Simulation summary

orthorhombic tin monosulfide [Pnma, No. 62]
functional: LDA
remark: of the electrons alone, at long wavelengths
RI: 4.44
birefringence δ: 0.450
measured: SnS (Pnma): refractive index = 3.6 (single crystal, doped, infrared reflectivity)

CdCl2-type cobalt chloride [R3̄m, No. 166]
functional: HSE06+D3
remark: D3 may have made this false; of the electrons alone, at long wavelengths
RI: 1.86
birefringence δ: 0.193
measured: refractive index = 1.51 (at 630 nm)

Li₂SO₄·H₂O [P2₁, No. 4]
functional: LDA
remark: of the electrons alone, at long wavelengths
RI: 1.54
birefringence δ: 0.0460
measured: refractive index = 1.4722 (single crystal, at 404.7 nm, least principal value, 298 K), size of the birefringence = 0.024 (single crystal, at 1064 nm)

BaEr2CuO5 [Pnma]
functional: RPBE
remark: of the electrons alone, at long wavelengths
RI: 2.48
birefringence δ: 0.491

fluorite cadmium fluoride [Fm3̄m, No. 225], geometry: r2SCAN
functional: r2SCAN with independent particles and r2SCAN's gap, at long wavelengths
RI: 1.64
birefringence δ: 0.000
measured: refractive index = 1.56 (at 589 nm, 298 K)

1T-zirconium disulfide
functional: PBE0
remark: of the electrons alone, at long wavelengths
RI: 2.46
birefringence δ: 0.903
measured: refractive index = 3.14 (in the basal plane)

rock-salt SrSe [Fm-3m]
functional: HSEsol
remark: of the electrons alone, at long wavelengths
RI: 2.18
birefringence δ: 0.000
measured: refractive index = 2.22 (at 589 nm)

GdScO₃ (gadolinium scandate) [Pnma, No. 62], crystal structure from r2SCAN with D4 dispersion
functional: HSE06
remark: on the structure from r²SCAN+D4, of the electrons alone, at long wavelengths
RI: 2.05
birefringence δ: 0.0491
measured: GdScO3 (Pnma): refractive index = 2.17 (film, ellipsometry at 400 nm)

B1 lead telluride, at the r2SCAN+rVV10 geometry
functional: HSE06
remark: on the structure from r²SCAN+rVV10, of the electrons alone, at long wavelengths
RI: 4.70
birefringence δ: 0.000
measured: refractive index = 5.5 (infrared, over 3.5-40 um)

fluorite-type SrCl2 [Fm-3m], on the r2SCAN+rVV10 structure
functional: r2SCAN+rVV10 with independent particles and r2SCAN+rVV10's gap, at long wavelengths
RI: 1.74
birefringence δ: 0.000
measured: refractive index = 1.65 (at 589 nm)

BaY₂ZnO₅ [Pnma, No. 62]
functional: PBE0
remark: of the electrons alone, at long wavelengths
RI: 1.99
birefringence δ: 0.0170

chalcostibite copper antimony disulfide [Pnma, No. 62], at the r2SCAN+rVV10 geometry
functional: r2SCAN+rVV10 with independent particles and HSE06's gap
remark: at long wavelengths
RI: 3.35
birefringence δ: 0.137